DFT results

SrMg2InGa [I4mm]
functional: DFT (r2SCAN)
plasma frequency: 4.98 eV
rms Fermi velocity: 7.43 ×10⁵ m/s
resistivity times mean free path: 15.3 ×10⁻¹⁶ Ω m²
lowest plasma frequency: 4.58 eV
highest plasma frequency: 5.70 eV
resistivity times mean free path along best axis: 11.9 ×10⁻¹⁶ Ω m²

VMnAl [I4mm]
functional: DFT (r2SCAN)
mean spins with what they induce (V): 2.15 μB
mean spins with what they induce (Mn): 2.74 μB

dicobalt diphosphate (Co$_2$P$_2$O$_7$) [P-1]
functional: r²SCAN+U
volume: 11 Å³ per atom
experiment: Co2P2O7 (P21/c): volume = 10.72 Å³/atom (293 K, diffraction)

CsRb$_4$Zn$_3$F$_{12}$ [Im-3m]
functional: DFT (r2SCAN)
nearest neighbours (Zn–F): 1.81 Å
nearest neighbours (Cs–F): 2.58 Å
nearest neighbours (Rb–F): 3.10 Å

Ti$_2$N$_2$S [P6$_3$/mmc]
functional: DFT (r2SCAN)
computed band gap: 0.0 eV

Ba$_2$MnZn$_2$As$_2$O$_2$ [I4/mmm]
functional: DFT (r2SCAN)
field gradient's asymmetry (Zn): 0.00
quadrupole coupling size (Zn): 2.06 MHz
highest NQR line (Zn): 0.619 MHz
field gradient Vzz (As): 1.01 ×10²¹ V/m²
field gradient's asymmetry (As): 0.00
quadrupole coupling size (As): 7.63 MHz

MgAu6Zn6 [P6/mmm]
functional: DFT (r2SCAN)
states at the Fermi level per eV per atom of its element (Au 5d): 0.055
states at the Fermi level per eV per atom of its element (Zn 3d): 0.007

La4Ga2Sn5 [P2/m]
functional: DFT (r2SCAN)
interband ε2 (0.5 eV): 40
interband ε2 (0.75 eV): 33
interband ε2 (1 eV): 34
interband ε2 (1.25 eV): 33
interband ε2 (1.5 eV): 27
interband ε2 (2 eV): 19

Zr$_2$TaMo$_3$ [R-3m]
functional: DFT (r2SCAN)
mean interband ε2 from 800 to 2500 nm: 45

La$_3$ZnGa$_3$Ge$_2$ [P-62m]
functional: DFT (r2SCAN)
interband ε2 (0.5 eV): 41
interband ε2 (0.75 eV): 41
interband ε2 (1 eV): 63
interband ε2 (1.25 eV): 45
interband ε2 (1.5 eV): 32
interband ε2 (2 eV): 30

MoZn$_6$ [Fm-3m]
functional: DFT (r2SCAN)
unscreened plasma energy of free electrons: 3.05 eV
lowest plasmon: 14.02 eV
sunlight absorbed by an opaque piece: 57 %
daylight through a 10 nm film: 29 %
mean interband ε2 from 800 to 2500 nm: 12

Y$_2$PdPt$_4$Ga$_3$ [P-4m2]
functional: DFT (r2SCAN)
mean Bader basin volume (Y): 15.2 Å³
mean Bader basin volume (Pd): 18.7 Å³
mean Bader basin volume (Pt): 23.1 Å³
mean Bader basin volume (Ga): 13.8 Å³